1. Ca3Ta6O11 [P-3m1]: r²SCAN+rVV10 magnetic moment 0.00 μB per atom
2. Al$_2$Mg$_3$Se$_6$ [R-3m]: r²SCAN+rVV10 magnetic moment 0.00 μB per atom
3. Na2FeAlSi4O12 [C2]: r²SCAN+U magnetic moment 0.00 μB per atom
4. Ba$_4$KO$_5$ [Immm]: r²SCAN+rVV10 (remark: the magnetic order is undecided) magnetic moment 0.10 μB per atom
5. AsCuZr$_4$ [I422]: DFT (r2SCAN) magnetic moment 0.00 μB per atom
6. Te$_5$Ti [Cmcm]: vdW-DF3-opt2 magnetic moment 0.00 μB per atom
7. BaPdSn [P2$_1$/c]: DFT (r2SCAN) magnetic moment 0.00 μB per atom
8. BiScTe$_2$ [R-3m]: r²SCAN+rVV10 magnetic moment 0.00 μB per atom
9. SbSe$_3$Y [Pnma]: r²SCAN+rVV10 magnetic moment 0.00 μB per atom
10. Al$_2$GeN$_4$Zn [I-42m]: r²SCAN+rVV10 magnetic moment 0.00 μB per atom
11. Ta2Te [P4/nmm]: rev-vdW-DF2 magnetic moment 0.00 μB per atom
12. OSc$_4$ [Cmce]: r²SCAN+rVV10 (remark: the magnetic order is undecided) magnetic moment 0.50 μB per atom
13. AgAuK$_2$ [Cmcm]: DFT (r2SCAN) magnetic moment 0.00 μB per atom
14. SnTe$_5$ [P2/m]: r²SCAN+U+rVV10 magnetic moment 0.00 μB per atom
15. CaSbScTe [P6$_3$mc]: r²SCAN+rVV10 magnetic moment 0.00 μB per atom
16. Ge$_2$O$_6$Sn [P4$_2$/mnm]: hybrid DFT (HSE06) magnetic moment 0.00 μB per atom
17. SnY₃C [Pm3̄m]: optB86b-vdW magnetic moment 0.00 μB per atom
18. Si2(CN2)N2 [Aea2]: hybrid DFT (HSE06) magnetic moment 0.00 μB per atom
19. AuLi$_3$Tl$_2$ [P3m1]: DFT (r2SCAN) magnetic moment 0.00 μB per atom
20. Zn2SnS4 [I-42m]: r²SCANh magnetic moment 0.00 μB per atom
21. ordered Ge$_{0.5}$Si$_{0.5}$S$_2$ [I-4]: r²SCANh magnetic moment 0.00 μB per atom
22. BaO$_3$Pt [Pm-3m]: DFT (r2SCAN) magnetic moment 0.00 μB per atom
23. AgZnInTe3 [I-42d]: r²SCAN+rVV10 magnetic moment 0.00 μB per atom
24. Ba$_2$Nb$_5$O$_9$ [P4/mmm]: DFT (r2SCAN) magnetic moment 0.00 μB per atom
25. Br$_6$Cs$_2$Sn [Fm-3m]: hybrid DFT (HSE06) magnetic moment 0.00 μB per atom
26. Nd$_6$S$_8$Tm [Fm-3m]: DFT (r2SCAN) (remark: 4f moments left out) magnetic moment 0.00 μB per atom
27. calcite-type BO$_3$V: DFT (r2SCAN) magnetic moment 0.40 μB per atom; vs experiment: saturation moment per atom = 0.362 μB (single crystal, static magnetisation)
28. Cu$_2$In$_2$MgS$_5$ [C222$_1$]: vdW-DF-cx magnetic moment 0.00 μB per atom
29. Ba$_2$GeLi [R3m]: rev-vdW-DF2 magnetic moment 0.00 μB per atom
30. ScCrBr6 [P-31c]: r²SCAN+U+rVV10 (remark: the magnetic order is undecided) magnetic moment 0.00 μB per atom
31. Nb$_{10}$O$_{47}$Sr$_{22}$ [P1]: r²SCANh magnetic moment 0.00 μB per atom
32. Hf$_2$N$_4$Th [Cmcm]: hybrid DFT (HSE06) magnetic moment 0.00 μB per atom